{"formula": "double perovskite Ba2NaReO6", "xc": "r²SCAN", "volume [Å³/atom]": 14.3, "experiment": "volume = 14.18 Å³/atom (diffraction)"}
{"formula": "NbVO5", "sg": "Cm", "case": "-3.6% biaxial strain in the (001) plane", "xc": "RPBE", "electron effective mass [m_e]": 1.93}
{"formula": "TiO2", "sg": "P42/nmc", "xc": "GGA-PBEsol", "remark": "doubtful", "hole mass (harmonic mean over directions) [m_e]": 1.108, "experiment": "TiO2 (anatase, I41/amd): hole mass = 0.8 m_e (298 K)"}
{"formula": "calcium strontium titanium oxide (CaSrTi2O6)", "sg": "#25", "case": "+1.5% uniaxial strain along [100]", "xc": "PBE+U", "energy relative to the unstrained cell [meV/atom]": 1.812, "uniaxial stress, positive in tension [GPa]": 3.175}
{"formula": "titanium niobium molybdenum oxide (Ti2NbMoO8)", "sg": "#6", "xc": "GGA-PBE", "formation energy [eV/atom]": -2.62}
{"formula": "Sc2Se2Te", "sg": "I-4m2", "xc": "GGA-PBEsol", "remark": "without LO-TO splitting", "highest zone-center phonon [cm-1]": 292}
{"formula": "barium iron vanadium oxide (Ba2FeVO6)", "sg": "#25", "case": "-4.5% biaxial strain in the (100) plane", "xc": "PET-OMat-S (machine-learned potential)", "energy relative to the unstrained cell [meV/atom]": 33.94, "mean in-plane stress, positive in tension [GPa]": -10.12}
{"formula": "cobalt nickel silicide (CoNi4Si10)", "sg": "#166", "case": "+2% uniaxial strain along [0001]", "xc": "MACE-MPA-0 (machine-learned potential)", "energy relative to the unstrained cell [meV/atom]": 2.767, "uniaxial stress, positive in tension [GPa]": 3.237}
{"formula": "barium lead oxide (BaPbO3)", "sg": "#74", "xc": "GGA-PBE", "computed band gap [eV]": 0.20}
{"formula": "hafnium tin oxide (HfSn3O8)", "sg": "#111", "case": "at 6 GPa", "xc": "r²SCAN", "change in volume [%]": -3.177}
{"formula": "lead zirconium titanium oxide (Pb2ZrTiO6)", "sg": "#123", "xc": "HSE", "computed smallest direct gap [eV]": 3.319}
{"formula": "GeBiSbTe4", "sg": "#3", "xc": "GGA-PBE", "volume [Å³/atom]": 33.9}